We ran r²SCAN+rVV10 on trigonal Cu2Mo2S5 (P-3m1) and found that its V/N is 16.0 Å³/atom.
When tetragonal Y2GeTe4 (P4/mmm) is calculated with r²SCAN+rVV10, the V/N is 32.6 Å³/atom.
When perovskite CoInO3 (Pnma) (no spin) is calculated with r²SCAN+U, the V/N is 9.8 Å³/atom.
We ran r²SCAN+U on monoclinic Fe10O13(OH)4·4H2O (C2) and found that its V/N is 8.4 Å³/atom.
When orthorhombic Mn3Se2S (Cmcm) is calculated with r²SCAN+rVV10, the V/N is 18.6 Å³/atom.
We ran r²SCAN on orthorhombic LuV2Fe10 (Immm) and found that its V/N is 13.2 Å³/atom.
We ran GGA-PBEsol on orthorhombic ScCo6Ga6 (Immm) and found that its V/N is 12.8 Å³/atom.
We ran r²SCAN+U on beta-chromium(III) phosphate and found that its V/N is 10.3 Å³/atom. Measurements on CrPO4 (Imma) find a volume of 11.74 Å³/atom (diffraction).
We ran r²SCAN+U on Mg14Cd4Ni3O21 (C2/m) and found that its V/N is 10.0 Å³/atom.
When Zr2Te5 (Cmcm) is calculated with r²SCAN+rVV10, the V/N is 27.3 Å³/atom.
When RuVO5 (P-1) is calculated with r²SCAN+rVV10, the V/N is 10.3 Å³/atom.
When T′-Nd2CuO4 (I4/mmm) is calculated with r²SCAN+U, the V/N is 13.7 Å³/atom. Measurements on it find a volume of 13.53 Å³/atom (diffraction).
We ran r²SCAN+U on tetragonal Cs3MnCl5 (I4/mcm) and found that its V/N is 35.4 Å³/atom.
When orthorhombic NbFe2Rh3 (Cmmm) is calculated with r²SCAN, the V/N is 13.6 Å³/atom.
We ran r²SCAN+rVV10 on RuNbO5 (P21/c) and found that its V/N is 11.5 Å³/atom.
We ran r²SCAN on Sc4B3Bi (Cmme) and found that its V/N is 17.3 Å³/atom.